First-principles data

HISS predicts that Ta4CO [C2/m, no. 12] (on the lattice of Ta4CN) has a theoretical band gap of 0.00 eV.

DFT-LDA predicts that MgBeSn2P2As2 [P1, no. 1] (+3% biaxial strain in the (001) plane) has a theoretical band gap of 0.52 eV.

HSE gives Zn2PtAg [Pmmm] a theoretical band gap of 0.00 eV.

HSE gives HfNbMoN3 [P312, no. 149] a theoretical band gap of 0.00 eV.

HSE gives Sc2GaSi2 [P4/mbm, no. 127] a theoretical band gap of 0.00 eV.

r²SCAN+D3(BJ) predicts that InAl5As3Sb3 [P3m1, no. 156] has a theoretical band gap of 0.79 eV.

r²SCAN gives In4AlAs3Sb2 [R3m, no. 160] (+0.75% biaxial strain in the (0001) plane) a theoretical band gap of 0.00 eV.

HSE06+D3 predicts that N [P42/mnm, no. 136] (at 3 GPa) has a theoretical band gap of 8.15 eV. Measurements on N2 (Pa-3) find an optical gap of 8.5 eV (film, 6 K, VUV absorption).

RS-DDH predicts that ordered Mg0.25Zn0.75O [Cmmm, no. 65] (-3.6% uniaxial strain along [100], other dimensions held) has a theoretical band gap of 3.74 eV. Measurements on Mg0.25Zn0.75O (alloy, P63mc) find a band gap of 3.83 eV (film, optical absorption).

HISS gives Mg2LaYPd2Si4 [C222] a theoretical band gap of 0.00 eV.

HISS predicts that Al3BN2P2 [P3m1, no. 156] (remark: doubtful) has a theoretical band gap of 0.48 eV.

HSE gives Rb2KTeH [P4/mmm, no. 123] (+2% uniaxial strain along [100]) a theoretical band gap of 3.19 eV.

r²SCAN predicts that InGa2AlP4 [P-4m2, no. 115] (+1% biaxial strain in the (001) plane, other dimensions held) has a theoretical band gap of 1.71 eV.

HSE predicts that Mg2Pd2Al [Immm, no. 71] (+1.5% uniaxial strain along [001], other dimensions held) has a theoretical band gap of 0.00 eV.

M05 predicts that BeZnTe2 [P3m1, no. 156] (-0.75% biaxial strain in the (0001) plane) has a theoretical band gap of 3.29 eV.

HSE gives MgHfN2 [I41/amd, no. 141] (+1.2% uniaxial strain along [100]) a theoretical band gap of 1.77 eV.

HSE gives CdAl2SeTe3 [P1, no. 1] (on the lattice of ZnAl2SeTe3) a theoretical band gap of 2.66 eV.

CAM-B3LYP predicts that Y4Se3OF4 [I4mm, no. 107] has a theoretical band gap of 5.59 eV.

GGA-PBEsol predicts that VRu [P4/nmm, no. 129] has a theoretical band gap of 0.00 eV. In experiments on VRu (CsCl type, Pm-3m), the band gap is 0 eV (a metal, no gap).

HSE gives AlAu2Cu9 [P-3m1] a theoretical band gap of 0.00 eV.

SCAN+rVV10 predicts that Lu3InS6 [R3] (on the lattice of Y3InS6) has a theoretical band gap of 2.10 eV.

r²SCAN gives rock-salt PbTe [Fm-3m, no. 225] (+1.2% uniaxial strain along [111]) a theoretical band gap of 0.99 eV. Experiment gives unstrained PbTe (cubic, Fm-3m) a band gap of 0.31 eV (298 K).

TM gives MnS2 [Pa-3, no. 205] a theoretical band gap of 0.22 eV.

HISS predicts that In2Ga4TeS3Se2 [Cm, no. 8] has a theoretical band gap of 2.30 eV.

HSE gives Tl3AsSe3 [R3m, no. 160] (at 1.5 GPa) a theoretical band gap of 1.00 eV. As measured, Tl3AsSe3 (R3m) at ambient pressure has a band gap of 1.3 eV.

mBEEF gives GaS [R-3m, no. 166] (-3% uniaxial strain along [11-20]) a theoretical band gap of 2.20 eV. In the lab, GaS (3-layer polytype, R-3m) shows a band gap of 2.55 eV (film, room-temperature photoluminescence).

r²SCAN+rVV10 predicts that ScTiCo4 [F-43m, no. 216] has a theoretical band gap of 0.00 eV.

GGA-PBEsol gives Cs2RbKF4 [P2/m, no. 10] a theoretical band gap of 5.55 eV.

HSE predicts that Pd3Si [Pm-3m] (on the lattice of Ni3Si) has a theoretical band gap of 0.00 eV.

DFT-LDA gives NbRu3 [Pmm2] (on the lattice of MoRu3) a theoretical band gap of 0.00 eV. In the lab, unstrained NbRu3 (phase not stated) shows a band gap of 0 eV (a metal, no gap).

WC predicts that MgZnO2 [P-6m2] (at 4.5 GPa) has a theoretical band gap of 1.22 eV. Measurements on Mg0.5Zn0.5O (alloy) find a band gap of 4.5 eV (film).

HSE06+D3(BJ) predicts that As4TeSe3Cl4 [P1, no. 1] has a theoretical band gap of 1.48 eV.